Simulation summary

We ran r2SCAN meta-GGA on argyrodite Li$_6$PS$_5$Cl and found that its V/N is 20 A^3/atom.

When wurtzite CdSe (P6$_3$mc) (-1.2% uniaxial strain along [1-100]) is calculated with optB88-vdW, the V/N is 30 A^3/atom. When unstrained CdSe (P63mc) is measured, the volume is 28.05 Å³/atom (diffraction).

We ran r2SCAN meta-GGA on wolframite NiWO$_4$ (+2% biaxial strain in the (010) plane) and found that its V/N is 11 A^3/atom. Experimentally, unstrained NiWO4 (P2/c) has a volume of 10.65 Å³/atom (diffraction).

When the Ta-W-Sn compound TaW$_2$Sn (Ama2) is calculated with DFT (PBEsol), the V/N is 17 A^3/atom.

We ran DFT-LDA on L12 TiAl$_3$ (Pm$\bar{3}$m) and found that its V/N is 15 A^3/atom.

We ran SOGGA on HgCd3Se2Te2 (R3m) (-1% biaxial strain in the (10-10) plane) and found that its V/N is 31 A^3/atom.

We ran PET-OMat-S (machine-learned potential) on the Pd-Cu-In compound PdCuIn$_2$ (P$\bar{6}$m2) and found that its V/N is 18 A^3/atom.

When GaBN$_2$ (P$\bar{6}$m2) (at 4 GPa) is calculated with PET-MAD-S 1.6+D3(BJ) (machine-learned potential), the V/N is 11 A^3/atom.